Calculated properties

crystal	symmetry	case	theory	remark	result	experiment
Fe3Co4Si	I4/mmm	-	DFT-HSE06	-	mean density of states in a window of roughly ±0.2 eV centred on EF 0.118 states/eV per atom; spin polarization P close to the Fermi level 99.98 %; GH 123.9 GPa; polycrystalline Young's modulus (Hill) 307.7 GPa; elastic stiffness c11 384.7 GPa; elastic stiffness c12 71.37 GPa	-
BaMg2Au3	P4/mmm	-	DFT-HSE06	doubtful	mean density of states in a window of roughly ±0.2 eV centred on EF 0.399 states/eV per atom	-
Mo₃Co₂NiSi₃	P3m1	uniaxial strain ε = -2% along [11̄00]	DFT-r2SCAN	-	mean density of states in a window of roughly ±0.2 eV centred on EF 0.516 states/eV per atom; strain energy 1.833 meV atom⁻¹; tension-positive uniaxial stress -2.323 GPa	-
Fe3Ge	Pm-3m	+2% biaxial strain in the (001) plane	DFT-PBEsol	-	mean density of states in a window of roughly ±0.2 eV centred on EF 0.787 states/eV per atom; average Fermi velocity 2.352 10⁵ m/s; spin polarization P close to the Fermi level -64.91 %; largest on-site spin moment 2.240 μ_B; strain energy 3.579 meV atom⁻¹; direction-averaged in-plane stress σip (positive for tension) 2.269 GPa	unstrained Fe3Ge (Pm-3m): ordered moment = 2.2 μB (for Fe, by magnetisation measurements)
D022 VAl₃	-	-	DFT (LDA)	-	mean density of states in a window of roughly ±0.2 eV centred on EF 0.248 states/eV per atom; average Fermi velocity 2.099 10⁵ m/s	-
YTiPt2	P4/mmm	-	MS2	-	mean density of states in a window of roughly ±0.2 eV centred on EF 0.700 states/eV per atom; average Fermi velocity 4.120 10⁵ m/s	-
MoAu₈	I4/mmm	-	DFT-PBEsol	-	mean density of states in a window of roughly ±0.2 eV centred on EF 0.762 states/eV per atom; spin polarization P close to the Fermi level 5.76 %; GH 20.95 GPa; polycrystalline Young's modulus (Hill) 60.42 GPa; elastic stiffness c11 198.6 GPa; elastic stiffness c12 152.2 GPa	-
Hf₂WAl₂Ga	C2/m	-	DFT-HSE06	-	mean density of states in a window of roughly ±0.2 eV centred on EF 0.435 states/eV per atom	-
Ti3Cu4	I4/mmm	-	rMS-RPBEl	-	mean density of states in a window of roughly ±0.2 eV centred on EF 0.423 states/eV per atom; spin polarization P close to the Fermi level -2.98 %; largest on-site spin moment 0.349 μ_B	ordered moment = 0.17 μB (single crystal, for Ti, 5 K, single-crystal neutron diffraction)
cubic KOsO₃	-	-	rev-vdW-DF2	-	mean density of states in a window of roughly ±0.2 eV centred on EF 0.624 states/eV per atom	-
ZrAuF6	Fm-3m	-	TPSS	-	mean density of states in a window of roughly ±0.2 eV centred on EF 0.749 states/eV per atom	-
LiCo₂SbSe₄	I4̄2m	biaxially strained by -1.5% in the (001) plane, cell otherwise fixed	DFT-PBEsol	-	mean density of states in a window of roughly ±0.2 eV centred on EF 0.795 states/eV per atom; strain energy 3.356 meV atom⁻¹; direction-averaged in-plane stress σip (positive for tension) -1.720 GPa	-
GeGa2Te4	R-3m	-	rev-vdW-DF2	-	mean density of states in a window of roughly ±0.2 eV centred on EF 0.411 states/eV per atom	-
CrRuFe2	P4/mmm	+0.8% uniaxial strain along [110]	DFT-PBEsol	doubtful	mean density of states in a window of roughly ±0.2 eV centred on EF 1.149 states/eV per atom; average Fermi velocity 3.403 10⁵ m/s; spin polarization P close to the Fermi level -32.03 %; largest on-site spin moment 1.314 μ_B; strain energy 0.854 meV atom⁻¹; tension-positive uniaxial stress 3.121 GPa	-
Nb₂PtCo₃	R3̄m	-	DFT-r2SCAN	doubtful: the average over energy may be far from the value at the Fermi level itself, and can even change the other way	mean density of states in a window of roughly ±0.2 eV centred on EF 1.374 states/eV per atom	-
Nb₂V₃Mo	R3̄m	biaxially strained by -3% in the (0001) plane, cell otherwise fixed	DFT-HSE06	doubtful: the average over energy may be far from the value at the Fermi level itself, and can even change the other way	mean density of states in a window of roughly ±0.2 eV centred on EF 0.355 states/eV per atom	-
Ta5Ag3	C2/m	+1.6% biaxial strain in the (010) plane	DFT-PBEsol	-	mean density of states in a window of roughly ±0.2 eV centred on EF 0.849 states/eV per atom; strain energy 7.483 meV atom⁻¹; direction-averaged in-plane stress σip (positive for tension) 4.396 GPa	-
Ba4Pt2AuZn	P-6m2	+2.4% biaxial strain in the (11-20) plane	DFT-HSE06	-	mean density of states in a window of roughly ±0.2 eV centred on EF 0.566 states/eV per atom	-
TaNbPtCo₃	R3m	-	TPSS	-	mean density of states in a window of roughly ±0.2 eV centred on EF 1.362 states/eV per atom	-
RuZn	Pm3̄m	-	vdW-DF-cx	-	mean density of states in a window of roughly ±0.2 eV centred on EF 1.386 states/eV per atom; average Fermi velocity 3.784 10⁵ m/s; spin polarization P close to the Fermi level -7.56 %; largest on-site spin moment 0.574 μ_B	-
SrIr₂B₂	Fddd	+1.5% (001) biaxial strain	DFT-r2SCAN	-	mean density of states in a window of roughly ±0.2 eV centred on EF 0.172 states/eV per atom; strain energy 5.462 meV atom⁻¹; direction-averaged in-plane stress σip (positive for tension) 3.738 GPa	-
TiS	P-6m2	-	HSE12	-	mean density of states in a window of roughly ±0.2 eV centred on EF 0.083 states/eV per atom	-
Y₄Al₅Zn	Amm2	-	DFT (LDA)	-	mean density of states in a window of roughly ±0.2 eV centred on EF 0.820 states/eV per atom	-
ordered La₂Co₂Al₀.₅Ga₀.₅	C2	-	DFT-HSE06	doubtful: it relaxed to a cell whose proportions differ from the given one's by over 8%	mean density of states in a window of roughly ±0.2 eV centred on EF 0.456 states/eV per atom	-